Simulation summary

NbVW₂ (Fm3̄m) was studied in r2SCAN meta-GGA (remark: without LO-TO splitting), where its highest-frequency Γ mode without LO–TO splitting equals 275 cm-1.
SrMoF6 (P312) (+0.8% biaxial strain in the (11-20) plane) was studied in BLYP (remark: doubtful: the gap is so narrow that the bands may be crossed or inverted), where its calculated band-gap energy equals 0.14 eV.
Within rSCAN, CaCo₂PSi (I4mm) is found to have a mean atomic volume of 14.1 Å³/atom.
Within HISS, Cd₅MgS₂Te₄ (P3m1) (at 1.5 GPa) is found to have a mean atomic volume of 30.1 Å³/atom.
Within r2SCAN meta-GGA, Ba₂NbO₆Sb (C2/m) is found to have a mean atomic volume of 15.3 Å³/atom.
AlTaO4 (F-43m) was studied in PBE0-1/3, where its mean atomic volume equals 23.3 Å³/atom. Experimentally, AlTaO4 (C2/m) has a volume of 11.73 Å³/atom (diffraction).
Within HSE06 hybrid DFT, SrSi2-type barium disilicide ((111) biaxial strain, ε = -2%) is found to have a mean atomic volume of 24.5 Å³/atom. Experiment gives unstrained BaSi2 (P-3m1) a volume of 25.20 Å³/atom (diffraction).
Within GGA-PBEsol, AgInMg₂Te₄ (I4̄2m) is found to have a ΔHf of -0.51 eV per atom.